| compound | space group | method | Ce³⁺ emission bandwidth at 300 K (each of the two bands) [meV] |
|---|---|---|---|
| Cs₂LiLuCl₆ | Fm3̄m | a calculation of Ce³⁺'s light (PBEsol ΔSCF and a learned potential's force constants) | 140 |
| Na₂CaHfO₄ | C2/m | a calculation of Ce³⁺'s light (PBEsol ΔSCF and a learned potential's force constants) | 224 |